Calculated properties

AsGa, at 4 gigapascals by GW (G₀W₀@PBE) -> theoretical minimum vertical band gap 1.088 eV [observed: AsGa (sphalerite, F-43m) at ambient pressure: band gap = 1.43 eV (at Γ)]
KLiNb2O6 (R3), -3% biaxial strain in the (0001) plane, other dimensions held by PBE (remark: doubtful) -> directionally averaged hole effective mass (harmonic mean) 3.008 mₑ
S3TaTl (Pnma, No. 62), ε_[100] = +2.25%, uniaxial by PBE0@PBE -> theoretical energy gap 1.98 eV [observed: unstrained S3TaTl (chain structure of edge-sharing double octahedra, Pnma): band gap = 0.78 eV (powder, optical measurement)]
C3Mo2SiZr2 (P63mc, No. 186), ε_[0001] = -1%, uniaxial by PET-MAD-S 1.6 (machine-learned potential) -> ΔE vs. the undeformed cell 0.752 meV per atom, uniaxial tensile stress (negative in compression) -1.923 GPa
Cu2GdP2 (P4/nmm, No. 129) by PBE+U -> magnetic moment 1.42 μB per atom
ordered InP0.5As0.5 (P-4m2, No. 115) by PBE+D4 -> volume per atom 27.0 Å3/atom
InP, ε_[111] = +2%, uniaxial by PBEsol (remark: without LO-TO splitting) -> highest optical phonon frequency at Γ 293 cm⁻¹ [observed: unstrained InP (zinc blende (B3), F-43m): highest zone-centre phonon = 306.9 cm⁻¹ (confocal micro-Raman)]
N4Si2Zr (Pm, No. 6), ε_[010] = -2.4%, uniaxial by PET-OMat-S (machine-learned potential) -> ΔE vs. the undeformed cell 7.742 meV per atom, uniaxial tensile stress (negative in compression) -8.373 GPa
Ge4Pb3Si (P3m1, No. 156) by PBE -> formation energy per atom 0.22 eV/atom
CGePb4 (P3m1, No. 156) by LAK -> formation energy per atom 0.52 eV/atom
ordered GaTe0.5S0.5 (Fmmm, No. 69), at 4 gigapascals by PBEsol -> volume per atom 21.2 Å3/atom
ordered GaSe0.5S0.5, two-dimensional crystal, -1% uniaxial strain along the shortest lattice vector by PBE -> electron effective mass m* 0.19 mₑ
zinc-blende SiGe (F-43m) by PBEsol -> incompressibility 77 GPa
Co2Mn3Pt5 (P2/m, No. 10), under +1.12% shear between [001] and [010] by PBE -> magnetic moment 1.65 μB per atom
Na2FeSe2O8 (C2/c) by PBE+U -> length of lattice vector a 10.56 angstrom, cell length b 8.526 angstrom, c 9.507 angstrom, interaxial angle β in the conventional cell 118.9 degrees
ordered SnS0.25Se1.5Te0.25 (Pm, No. 6), in the Mo4SSe6Te lattice by PBE+D3(BJ) -> average DOS within approximately ±0.4 eV of the Fermi level 0.450 states/eV per atom